In experiments on S (Fddd), the volume is 25.76 Å³/atom (298 K, diffraction).
Q: What does rSCAN give for S (space group P3121)?
A: The cell volume per atom is 27.2 Å³ per atom.

As measured, unstrained Se (P3121) has a volume of 26.10 Å³/atom (diffraction).
Q: What does DFT (LDA) give for trigonal selenium (space group No. 152) (+1% uniaxial strain along [11-20]) (remark: doubtful: it relaxed to a cell whose proportions differ from the given one's by over 8%)?
A: The cell volume per atom is 23.0 Å³ per atom.

Task: estimate the MACE-MPA-0 (machine-learned potential) result for Sn2Ge5Si (space group P3m1).
Answer: cell volume per atom 25.7 Å³ per atom

Q: What does PET-OMat-S (machine-learned potential) give for MgCuO2 (space group P-6m2) (+1% biaxial strain in the (0001) plane)?
A: The cell volume per atom is 11.3 Å³ per atom.

Task: estimate the DFT-PBE result for Ga5AlP6 (space group No. 156) (-1% biaxial strain in the (0001) plane).
Answer: cell volume per atom 20.5 Å³ per atom

In experiments on unstrained ZnTe (F-43m), the volume is 28.22 Å³/atom (diffraction).
Q: What does rSCAN give for zinc telluride (space group No. 216) (+1.6% biaxial strain in the (001) plane)?
A: The cell volume per atom is 28.7 Å³ per atom.

When unstrained SnO2 (P42/mnm) is measured, the volume is 11.92 Å³/atom (diffraction).
Q: What does rigid-ion Morse (force field) give for cassiterite (tin dioxide) (+3% biaxial strain in the (001) plane)?
A: The cell volume per atom is 12.5 Å³ per atom.

In the lab, Ba2LaRuO6 (P-1) shows a volume of 15.59 Å³/atom (diffraction).
Task: estimate the SevenNet-0 (machine-learned potential) result for Ba2LaRuO6 (space group No. 2).
Answer: cell volume per atom 16.1 Å³ per atom

Q: What does PET-OMAD-S (machine-learned potential) give for ordered Cd0.5Zn0.5S0.75Se0.25 (space group No. 156) (-1.5% biaxial strain in the (0001) plane)?
A: The cell volume per atom is 22.3 Å³ per atom.

Q: What does DFT-PBE give for Pb2BiTaO6 (space group Fm-3m)?
A: The cell volume per atom is 15.9 Å³ per atom.

Q: What does PET-OMAD-S (machine-learned potential) give for LaYSc2O6 (space group No. 8) (+2.25% uniaxial strain along [100])?
A: The cell volume per atom is 13.2 Å³ per atom.

Q: What does DFT-PBEsol give for CSi5N8 (space group No. 82) (-1% uniaxial strain along [001])?
A: The cell volume per atom is 8.9 Å³ per atom.

Q: What does MACE-MPA-0 (machine-learned potential) give for GaAl2BP4 (space group No. 6) (+2% biaxial strain in the (001) plane)?
A: The cell volume per atom is 18.8 Å³ per atom.

Q: What does PET-OMat-S (machine-learned potential) give for PtIrGe2 (space group Pmc21) (+1.6% biaxial strain in the (001) plane)?
A: The cell volume per atom is 16.7 Å³ per atom.

Q: What does PET-OMat-S (machine-learned potential) give for Lu2FeCoC2 (space group No. 47) (+1.2% biaxial strain in the (100) plane)?
A: The cell volume per atom is 14.6 Å³ per atom.

Task: estimate the DFT-PBEsol result for Li4VO4 (space group No. 82).
Answer: cell volume per atom 12.4 Å³ per atom

Measurements on SiO2 (P213) find a volume of 15.29 Å³/atom (diffraction).
Task: estimate the rigid-ion Morse (force field) result for SiO2 (space group P213).
Answer: cell volume per atom 14.2 Å³ per atom

Task: estimate the DFT-PBEsol result for ZnBi2PbO6 (space group No. 146).
Answer: cell volume per atom 14.1 Å³ per atom

Q: What does r2SCAN+rVV10 give for CdCuPb2O4 (space group I4mm)?
A: The cell volume per atom is 16.6 Å³ per atom.

Task: estimate the DFT-PBE result for MnFe2CoB2 (space group No. 8) (-1.6% biaxial strain in the (001) plane).
Answer: cell volume per atom 8.7 Å³ per atom

Task: estimate the DFT-PBEsol result for Nb2Si3C5 (space group R3m) (at 2 GPa).
Answer: cell volume per atom 11.6 Å³ per atom

Task: estimate the DFT-PBE result for Fe2Mn3 (space group No. 139) (remark: not the ground state).
Answer: cell volume per atom 11.1 Å³ per atom

Q: What does GFN1-xTB (tight binding) give for ordered Sn0.5Si1.5GeC (space group No. 25) (+3% biaxial strain in the (001) plane) (remark: doubtful: it relaxed to a cell whose proportions differ from the given one's by over 8%)?
A: The cell volume per atom is 17.0 Å³ per atom.

Task: estimate the PET-OMAD-S (machine-learned potential) result for Re3MoO12 (space group No. 229).
Answer: cell volume per atom 13.3 Å³ per atom

Q: What does PET-MAD-S 1.6+D3(BJ) (machine-learned potential) give for PbSrF2I2 (space group No. 166)?
A: The cell volume per atom is 28.6 Å³ per atom.

Task: estimate the MS2 result for V6FeNi (space group Pm-3).
Answer: cell volume per atom 12.3 Å³ per atom

Q: What does PET-MAD-S 1.6 (machine-learned potential) give for PbGe5 (space group No. 12) (+3% uniaxial strain along [100])?
A: The cell volume per atom is 26.3 Å³ per atom.

Q: What does PET-OMat-S (machine-learned potential) give for Sr6Ru2ZnO12 (space group C2/m) (+0.75% biaxial strain in the (001) plane)?
A: The cell volume per atom is 14.5 Å³ per atom.

Q: What does DFT-PBEsol give for LaLuY2O6 (space group No. 121)?
A: The cell volume per atom is 14.4 Å³ per atom.

In experiments on AuZn (Pm-3m) at ambient pressure, the volume is 15.48 Å³/atom (diffraction).
Q: What does DFT-PBEsol give for B2 AuZn (space group No. 221) (at 15 GPa)?
A: The cell volume per atom is 14.1 Å³ per atom.

Task: estimate the DFT-PBEsol result for Ag3Pd3Sn2 (space group P-6m2).
Answer: cell volume per atom 16.8 Å³ per atom

Q: What does MACE-MPA-0 (machine-learned potential) give for Zn4GeSiO8 (space group I-4)?
A: The cell volume per atom is 12.2 Å³ per atom.